DFT results

high quartz (SiO2), +1.6% biaxial strain parallel to (0001) | HSE06@PBE | calculated minimum direct energy gap 7.677 eV; vs experiment: unstrained SiO2 (P42/mnm): optical gap 8.75 eV (single crystal, 290 K, optical absorption threshold)
stannite Cu2MnSnS4 in I-42m | optB86b-vdW | electronic DOS in a window of about ±0.2 eV centered on the Fermi energy 0.154 states/eV per atom | degree of spin polarisation around EF 21.07 % | largest atomic spin magnetic moment 3.984 μB; vs experiment: ordered moment 4.28 μB (single crystal, for Mn, 2 K, single-crystal neutron diffraction)
Bi2Sb2S3Se3 in R3m | PET-OMat-S+D3(BJ) (machine-learned potential) | elastic stiffness coefficient c44 18.52 GPa | Poisson's ratio νH in the Hill approximation 0.285
Cs5RbBr6 in P2/m | AM05 (remark: doubtful) | orientationally averaged effective hole mass (harmonic average) 1.413 mₑ